Calculated properties

According to DFT-r2SCAN, a sheet of Sb2Te3 has an electron affinity of 3.94 eV.
According to GW (G₀W₀@PBE), KNaO in F-43m, #216 (at 5 GPa) has a calculated smallest direct gap of 3.964 eV.
According to DFT-r2SCAN, Ba<sub>2</sub>ZrTiO<sub>6</sub> in Pmm2, #25 (started as Pmm2) (remark: doubtful: it includes the strain energy of another functional's geometry) has a formation energy of -3.51 eV/atom.
At the DFT-PBEsol level, kappa-Fe<sub>3</sub>AlC in Pm-3m, #221 shows a density of states within about 0.2 eV of the Fermi level of 1.015 states/eV per atom, a spin polarisation near the Fermi level of -49.63 % and a largest spin moment on one atom of 1.026 μB.
According to DFT-PBE, Au<sub>3</sub>Ag<sub>3</sub>Sn<sub>2</sub> in Amm2, #38 (-2.4% biaxial strain in the (001) plane) (remark: doubtful) has a density of states within about 0.2 eV of the Fermi level of 0.306 states/eV per atom and an energy relative to the unstrained cell of 6.302 meV/atom.
Experiment gives HfO2 (monoclinic, P21/c) at ambient pressure a smallest direct gap of 5.61 eV (powder, 300 K, diffuse reflectance). According to GLLB-SC, HfO2 in Pbcn (at 6 GPa) has a calculated smallest direct gap of 8.026 eV.
At the PBE+U level, AgMnNbO4 in P4122 shows a formation energy of -2.13 eV/atom.
At the PBE+U level, Ca7FePt2O12 in R32 shows a lattice constant a of 9.365 Å and a lattice constant c of 11.18 Å.
At the DFT-PBE level, ordered CdSe<sub>0.5</sub>Te<sub>0.5</sub> in R-3m, #166 shows a formation energy of -0.37 eV/atom.
According to DFT-PBE, CaB<sub>2</sub>SnO<sub>6</sub> in R-3, #148 (-1.5% biaxial strain in the (10-10) plane) has an energy relative to the unstrained cell of 3.740 meV/atom and a mean in-plane stress, positive in tension of -3.216 GPa.
According to DFT-PBE, Fe<sub>2</sub>Co<sub>4</sub>PbSi in R-3m, #166 (+1% biaxial strain in the (0001) plane) has a density of states within about 0.2 eV of the Fermi level of 0.659 states/eV per atom, a spin polarisation near the Fermi level of -30.51 %, a largest spin moment on one atom of 2.762 μB, an energy relative to the unstrained cell of 1.923 meV/atom and a mean in-plane stress, positive in tension of 2.361 GPa.
At the DFT (LDA) level, an ultrathin sheet of Mo<sub>3</sub>S<sub>4</sub>Se<sub>2</sub> (-0.5% biaxial strain in its plane) (remark: doubtful) shows an electron affinity of 4.41 eV.
At the DFT-PBEsol level, SnGeS<sub>3</sub>Se in P1, #1 (+1.5% biaxial strain in the (001) plane) (remark: doubtful) shows a hole mass (harmonic mean over directions) of 0.533 m_e.
According to DFT-PBEsol, TaWB<sub>2</sub> in R-3m, #166 (on the lattice of TaWC2) has a density of states within about 0.2 eV of the Fermi level of 0.323 states/eV per atom and a mean Fermi velocity of 5.418 10⁵ m/s.
According to DFT-PBEsol, SrC<sub>2</sub>N<sub>2</sub>S<sub>2</sub> in C2/c, #15 (remark: doubtful) has a hole mass (harmonic mean over directions) of 1.521 m_e.
At the DFT-PBEsol level, LaGe<sub>3</sub> in Pm-3m, #221 shows a formation energy of -0.51 eV/atom.
At the DFT (LDA) level, MgH2 in Pa-3 (remark: doubtful: it includes the strain energy of another functional's geometry) shows an energy relative to the Pbcn structure of 19.63 meV/atom.
According to CHGNet 0.3.0 (machine-learned potential), ordered Mg<sub>0.5</sub>Zn<sub>0.5</sub>O in R-3m, #166 (+1.2% shear strain between [11-20] and [1-100]) has an energy relative to the unstrained cell of 0.320 meV/atom and a shear stress of 0.856 GPa.
According to PBE+D3(BJ), ordered InP<sub>0.25</sub>As<sub>0.75</sub> in Pm, #6 has a volume of 28.3 Å³/atom.
At the PBE+D3 level, CdHgBr4 in P-4m2 (+0.75% biaxial strain in the (001) plane) shows an energy relative to the unstrained cell of 0.224 meV/atom and a mean in-plane stress, positive in tension of 0.141 GPa.
At the DFT-PBE level, TaHfMoC<sub>3</sub> in P3m1, #156 (on the lattice of TaWMoC3) shows a density of states within about 0.2 eV of the Fermi level of 0.381 states/eV per atom.
According to DFT (LDA), BaCaHf<sub>2</sub>O<sub>6</sub> in Pmm2, #25 has an electron effective mass of 0.59 m_e.
At the SevenNet-l3i5+D3(BJ) (machine-learned potential) level, Bi<sub>2</sub>Sb<sub>4</sub>SeTe<sub>8</sub> in Cm, #8 (+3% biaxial strain in the (100) plane) shows an energy relative to the unstrained cell of 6.505 meV/atom and a mean in-plane stress, positive in tension of 1.050 GPa.
At the optB86b-vdW level, MoSeTe in R3m shows an electron effective mass of 0.58 m_e.